DFT (r2SCAN) predicts that the (0001) hexagonal Y2BiCl surface (P6_3/mmc) has a γ_surf of 0.30 J m-2.
r²SCAN+rVV10 gives the (101) surface of Cs4K4CrO5(N3)3F (P1) (no spin) (remark: perhaps lowered by a distortion) a γ_surf of 0.33 J m-2.
r²SCAN+rVV10 predicts that tetragonal MgCN2 (I-42d) has a formation enthalpy of -0.68 eV/atom. Experimentally, MgCN2 (R-3m) has a formation enthalpy of -60.3 kcal/mol (298 K).
DFT (r2SCAN) gives CuMnFeO4 (P4122) a formation enthalpy of -1.56 eV/atom.
DFT (r2SCAN) predicts that the (110) cubic Ba2Ge surface (Fm-3m) has a γ_surf of 0.45 J m-2.
r²SCAN+U gives CuFeSc2O6 (Amm2) a formation enthalpy of -2.49 eV/atom.
DFT (r2SCAN) predicts that orthorhombic ZnGaAlO4 (Imma) has an average volume per atom of 9.9 A^3/atom.
DFT (r2SCAN) gives monoclinic Ba2Zn3Se5 (Cm) a magnetic moment of 0.00 μ_B/atom.
DFT (r2SCAN) gives the (10-10) surface of VCrAl (P-3m1) a work function φ of 4.28 eV.
r²SCAN+U predicts that monoclinic NiFeHTeO6 (P2_1) has a formation enthalpy of -1.33 eV/atom.
r²SCAN+DMFT at 600 K with J = 0.4 eV and a fixed double counting gives CoPd5Ge3 (Pmm2) (j: 0.4, double counting: fixed, bands: r2scan, kelvin: 600) a magnetic-ion contribution to the states at the poorer edge of the DMFT gap (0 if there is no gap or a wide band sets it) of 0.00 %.
r²SCAN+rVV10 gives Re2RuZn2P3 (Pm) a ρ of 10.15 g/cm3, a formation energy with respect to competing phases of 100 meV per atom, a cohesive energy (E_coh) of 4.89 eV/atom and a N(E_F) of 0.27 per eV per atom.
DFT (r2SCAN) gives Zr2Sn4Ta2O13 (P1) a modulus of elasticity in shear of 61 GPa and an E of 153 GPa.
hybrid DFT (HSE06) predicts that rhombohedral Cs6MgTl6Sn6 (R-3) has a calculated electronic band gap of 1.13 eV.
PBEsol+DMFT at 600 K with a fixed double counting, paramagnetic gives orthorhombic Co2Ni (Cmcm) a calculated paramagnetic-phase band gap from dynamical mean-field theory of 0.0 eV, a mass renormalisation factor within DMFT of 2.30, a DMFT electronic specific heat coefficient per formula unit of 62.5 mJ/(mol K²), a largest instantaneous local magnetic moment along one axis from DMFT of 1.64 μ_B and a largest long-lived local moment along one axis in paramagnetic DMFT of 0.90 μ_B.
r²SCAN+rVV10 predicts that monoclinic AlCrO4F (C2/c) has a magnetic moment of 0.00 μ_B/atom.
hybrid DFT (HSE06) predicts that tetragonal Cs2UO4 (I4/mmm) has a magnetic moment of 0.00 μ_B/atom.
r²SCANh gives B-type Y2O3 a calculated electronic band gap of 5.45 eV. Experiment gives Y2O3 (Ia-3) a band gap of 5.6 eV (approximate value).
DFT (r2SCAN) gives hexagonal Ti4IrN3 (P6_3/mmc) an average volume per atom of 10.9 A^3/atom.
hybrid DFT (HSE06) predicts that rhombohedral LaCr7V6O18 (R3) has a calculated electronic band gap of 1.99 eV.
AFQMC on cohesion (against r²SCAN) predicts that trigonal CaCd2Cl6 (P-31m) has an AFQMC correction to E_coh of 0.03 eV/atom.
DFT (r2SCAN) predicts that triclinic Ca2RuO5 (P-1) has a formation enthalpy of -2.12 eV/atom.
hybrid DFT (HSE06) gives triclinic ZnCO3·5H2O (P-1) a calculated electronic band gap of 6.18 eV.
DFT (r2SCAN) predicts that ScRu3Au (P-3m1) (remark: the magnetic order is undecided) has a magnetic moment of 0.00 μ_B/atom.
r²SCAN+rVV10 predicts that trigonal MgBeTe2 (P3m1) has a ρ of 4.72 g/cm3, a formation energy with respect to competing phases of 156 meV per atom and a cohesive energy (E_coh) of 3.27 eV/atom.
DFT (r2SCAN) predicts that MnCoAs (Pnma) has a largest site-resolved magnetic moment of 3.69 μ_B, a saturation magnetization of 0.90 T, a magnitude of the spin polarization at the Fermi level of 7 % and an energy advantage of parallel spin alignment over the best alternative arrangement of 31 meV per magnetic atom.
AFQMC on the volume (with the RPA's size correction) gives α-Ga2O3 an AFQMC equilibrium volume of 9.69 A^3/atom, an auxiliary-field quantum Monte Carlo correction to the volume of 0.5 % and an AFQMC bulk modulus of 230 GPa. In experiments on Ga2O3 (R-3c), the bulk modulus is 220 GPa (powder, synchrotron X-ray diffraction in a diamond-anvil cell). In experiments on Ga2O3 (C2/m), the volume is 10.44 Å³/atom (273 K, diffraction).
a test of r²SCAN's magnetic order (no splitting calculated) gives BaSm2Mn2Sb4 (I-42d) a HSE06 mean altermagnetic band splitting of 0.000 eV.
DFT (r2SCAN) predicts that monoclinic Sc2Ir2B (C2/m) has a magnetic moment of 0.00 μ_B/atom.
r²SCAN+U predicts that monoclinic NiFe2O4 (C2/m) has a spin-spiral energy gain over the lowest collinear state of 5.6 meV per magnetic atom.
r²SCAN+rVV10 gives monoclinic Cu2CSe3 (C2) an average volume per atom of 19.0 A^3/atom.
rev-vdW-DF2 predicts that monoclinic N2O4 (P2_1/c) has a magnetic moment of 0.00 μ_B/atom.